tetragonal CsAuI3 perovskite (I4/mmm): theory against experiment

Lattice constant a: calculated: GGA-PBE 8.461 Å; optB86b-vdW 8.216 Å; r²SCAN 8.355 Å; BEEF-vdW 8.609 Å; PBE0 8.471 Å; RPBE 8.965 Å; BLYP 8.89 Å; SCAN 8.287 Å; MS2 8.252 Å; AM05 8.307 Å; LDA 7.999 Å; vdW-DF-cx 8.169 Å; GGA-PBEsol 8.146 Å; HSEsol 8.212 Å | measured: 8.284 Å (tetragonal distorted perovskite, powder X-ray diffraction); 8.285 Å (tetragonal distorted perovskite, single crystal, 298 K, single-crystal X-ray diffraction)
Volume: calculated: LDA 37.15 Å³/atom; revTPSS 42.01 Å³/atom; r²SCANh 43.02 Å³/atom; GGA-PBE 44.81 Å³/atom; MACE-MPA-0 (machine-learned potential) 45.66 Å³/atom; optB86b-vdW 40.38 Å³/atom; r²SCAN+D4 41.65 Å³/atom; GGA-PBEsol 39.56 Å³/atom; PBE0 44.74 Å³/atom; r²SCAN 42.8 Å³/atom; SCAN 41.72 Å³/atom; HSE06 44.65 Å³/atom; PET-OMAD-S+D3(BJ) (machine-learned potential) 36.49 Å³/atom; BLYP 51.97 Å³/atom | measured: 41.49 Å³/atom (297 K, diffraction)
Band gap: calculated: HSE06@PBE 0.75 eV; HSE06 0.77 eV; mBJ, on the r²SCAN+rVV10 structure 0.43 eV; revPBE 0.92 eV; TASK, on the r²SCAN+rVV10 structure 0.62 eV; B3LYP 1.97 eV; PBE0 2.03 eV; AM05 0.75 eV; r²SCAN 0.78 eV; GGA-PBEsol 0.41 eV; LC-ωPBE, on the r²SCAN+rVV10 structure 4.25 eV; LDA 0.19 eV; PBEsol+DMFT at 600 K, paramagnetic, on the r²SCAN+rVV10 structure 0.50 eV; GGA-PBE 0.41 eV | measured: 1.31 eV (mixed-valence double perovskite, direct); 1.06 eV (powder, optical absorption edge)
Lattice constant c: calculated: GGA-PBE 12.51 Å; BEEF-vdW 12.6 Å; BLYP 13.15 Å; GGA-PBEsol 11.92 Å; PBE0 12.47 Å; HSE06 12.49 Å; r²SCAN+D3 12.07 Å; r²SCAN 12.26 Å; r²SCAN-L 12.23 Å; LDA 11.61 Å; r²SCANh 12.27 Å; B3LYP 12.96 Å; vdW-DF3-opt2 11.92 Å; revPBE 13.21 Å | measured: 12.085 Å (tetragonal distorted perovskite, single crystal, 298 K, single-crystal X-ray diffraction); 12.092 Å (297 K, diffraction)